{"formula": "Ni7Zn3", "sg": "C2/m", "case": "spins ferromagnetic", "xc": "DFT (r2SCAN)", "net magnetic moment μ [Bohr magnetons per atom]": 0.24}
{"formula": "HfSe₂Te₂V", "sg": "Cm", "xc": "HSE06+D3(BJ)", "atomic volume [A^3/atom]": 23.9}
{"formula": "α-nitrogen (N)", "case": "at p = 2 GPa", "measured": "N2 (Pa-3): optical gap 8.5 eV (film, 6 K, VUV absorption)", "xc": "DFT (r2SCAN)", "theoretical minimum direct energy gap [eV]": 7.533}
{"formula": "F₆FeZr", "sg": "P4/mmm", "case": "P4/mmm chemical order, 67% hetero-pairs", "xc": "DFT (r2SCAN)", "remark": "doubtful: the cells may be in different spin or electronic states, so their differences needn't come from the stated change", "relative energy vs. Fm-3m ordering [meV/atom]": 10.95}
{"formula": "AgCd2InSe4", "sg": "Cm", "xc": "hybrid DFT (HSE06)", "a-axis length [Å]": 15.88, "b-axis lattice constant [Å]": 4.317, "c-axis lattice parameter [Å]": 7.525, "density [g cm⁻³]": 5.526, "mean NN distance [Å]": 2.606, "conventional-cell β [degrees]": 117.2}
{"formula": "In5AsAlP7", "sg": "R3m", "case": "-1% biaxial strain in the (0001) plane", "xc": "DFT (PBEsol)", "theoretical band gap [eV]": 0.00}
{"formula": "antiperovskite Ca3SnO", "sg": "Pm-3m", "case": "+1.5% biaxial strain in the (110) plane", "xc": "r2SCAN+rVV10", "remark": "doubtful: the gap is so narrow that the bands may be crossed or inverted", "theoretical minimum direct energy gap [eV]": 0.091}
{"formula": "YCrFeCoC", "sg": "Pmmm", "case": "-4.5% biaxial strain in the (001) plane, other dimensions held", "xc": "DFT (PBEsol)", "net magnetic moment μ [Bohr magnetons per atom]": 0.27}
{"formula": "Co₄FeNi₈", "sg": "C2/m", "case": "at p = 8 GPa", "xc": "BEEF-vdW", "net magnetic moment μ [Bohr magnetons per atom]": 1.08}
{"formula": "Mn6Te5S", "sg": "R3", "case": "-0.8% uniaxial strain along [11-20]", "xc": "hybrid DFT (HSE06)", "net magnetic moment μ [Bohr magnetons per atom]": 0.00}
{"formula": "Ag₄Ni", "sg": "Immm", "case": "fixed AuAg₄ cell", "xc": "optB86b-vdW", "theoretical band gap [eV]": 0.00}
{"formula": "As₂BaMgOSr₂", "sg": "I4mm", "case": "fixed BaSr₂MgSb₂O cell", "xc": "DFT (r2SCAN)", "CBM effective mass [m0]": 0.12}
{"formula": "Co2CuPtNi2Si6", "sg": "Pm", "xc": "DFT (PBEsol)", "formation energy per atom [eV/atom]": -0.38}
{"formula": "SSb₄Se₃Te₂", "sg": "R3m", "xc": "r2SCAN0", "theoretical minimum direct energy gap [eV]": 1.284}
{"formula": "FePt₂Zn", "sg": "P4/mmm", "case": "biaxial ε_∥ = -1.2%, (001) plane", "xc": "PBEsol+SOC", "density of states N(E) averaged over approximately E_F ± 0.2 eV [states/eV per atom]": 0.492, "largest local magnetic moment (spin contribution) [Bohr magnetons]": 2.913, "largest single-atom μ_orb (magnitude) [Bohr magnetons]": 0.069}
{"formula": "CRu₆Zr₂", "sg": "Fm-3m", "xc": "DFT (LDA)", "density of states N(E) averaged over approximately E_F ± 0.2 eV [states/eV per atom]": 0.886}
{"formula": "Cd₃Hg₃SSe₅", "sg": "P3m1", "xc": "PET-MAD-S 1.6 (machine-learned potential)", "formation energy per atom [eV/atom]": -0.50}
{"formula": "Al₂As₂In₃P₃", "sg": "R3m", "xc": "DFT (r2SCAN)", "hole effective mass (harmonic mean over directions) [m0]": 0.229}
{"formula": "phenacite-type Ge₃N₄", "case": "ε_biax = +3% in the (11-20) plane, all other strains zero", "xc": "MACE-MPA-0+D3(BJ) (machine-learned potential)", "strain energy E_s [meV/atom]": 28.81, "mean in-plane normal stress in the tension-positive convention [GPa]": 11.29}
{"formula": "CH₇P₇S₄", "sg": "Pc", "xc": "HSE06+D3(BJ)", "remark": "doubtful: it includes the strain energy of another functional's geometry", "formation energy per atom [eV/atom]": 0.09}
{"formula": "InGa2BSb4", "sg": "R3m", "case": "at 4 GPa", "xc": "HISS", "atomic volume [A^3/atom]": 25.5}
{"formula": "Al₆AsP₃Sb₂", "sg": "P3m1", "case": "fixed Ga₆P₃AsSb₂ cell", "xc": "DFT (LDA)", "theoretical minimum direct energy gap [eV]": 0.494}
{"formula": "AgNb₂", "sg": "I4/mmm", "xc": "DFT (PBEsol)", "formation energy per atom [eV/atom]": 0.11}
{"formula": "La3InN2", "sg": "P63/mmc", "case": "on the lattice of Y3InN2", "xc": "DFT (r2SCAN)", "density of states N(E) averaged over approximately E_F ± 0.4 eV [states/eV per atom]": 0.611}
{"formula": "stannite-type Cu₂GeSe₄Zn", "measured": "a = 5.61 Å (reported as stannite, Cu/Zn disorder likely, X-ray diffraction), density 5.5 g/cm³ (tetragonal stannite, observed)", "xc": "DFT (r2SCAN)", "a-axis length [Å]": 5.579, "c-axis lattice parameter [Å]": 11.19, "density [g cm⁻³]": 5.541, "mean NN distance [Å]": 2.405, "minimum first-shell coordination distance d_min of Zn [Å]": 2.477, "d_max from Zn to its first coordination shell [Å]": 2.477}
{"formula": "γ-brass Au₉In₄", "xc": "hybrid DFT (HSE06)", "density of states N(E) averaged over approximately E_F ± 0.4 eV [states/eV per atom]": 0.157}
{"formula": "FeMnPd₂", "sg": "I4/mmm", "case": "fixed TiFePd₂ cell", "xc": "DFT (r2SCAN)", "bulk modulus B [GPa]": 150}
{"formula": "C₃H₁₂GaN", "sg": "R3m", "case": "at p = 6 GPa", "measured": "C3H12GaN (R3m) at ambient pressure: volume 9.78 Å³/atom (150 K, diffraction)", "xc": "rVV10", "atomic volume [A^3/atom]": 7.2}
{"formula": "Al₃As₄In₂P", "sg": "I-4m2", "xc": "hybrid DFT (HSE06)", "formation energy per atom [eV/atom]": -0.52}
{"formula": "B₄CaO₇", "sg": "Cmcm", "case": "biaxial ε_∥ = +3.6%, (001) plane", "xc": "DFT (PBEsol)", "atomic volume [A^3/atom]": 8.7}
{"formula": "Hf3GeO", "sg": "Cmcm", "case": "+2.4% uniaxial strain along [100]", "xc": "DFT (r2SCAN)", "reflectance R at λ = 589 nm [%]": 50.15, "refractive index at 589 nm": 3.116, "refractive index at 193 nm": 1.882, "extinction coefficient at 193 nm": 1.855}
{"formula": "Al₄GaP₅", "sg": "I-4", "xc": "hybrid DFT (HSE06)", "theoretical minimum direct energy gap [eV]": 2.802}